DFT results

Within DFT-r2SCAN, brucite magnesium dihydroxide (P-3m1, No. 164) is found to have a formation energy of -1.87 eV atom⁻¹. In experiments on it, the formation enthalpy is -924.7 kJ/mol, or -1.917 eV/atom (trigonal, 298 K). NiTa2O6 (P42/mnm) was studied in RPBE, where its compressional wave velocity v_p equals 5.78 km/s, its shear-wave speed equals 3.14 km/s and its Debye temperature T_D equals 448 K. Within revPBE, bytízite (Cu3SbSe3) is found to have a volume of 22.0 Å^3/atom. Experimentally, Cu3SbSe3 (Pnma) has a volume of 20.70 Å³/atom (diffraction). praseodymium scandate (Pnma, No. 62) was studied in optB86b-vdW, where its lattice parameter a equals 5.808 Å, its length of lattice vector b equals 8.039 Å and its c equals 5.608 Å. Measurements on it find a = 5.78, b = 8.024, c = 5.607 Å (orthorhombic perovskite, Pnma setting, powder X-ray diffraction, on the paper's own axes).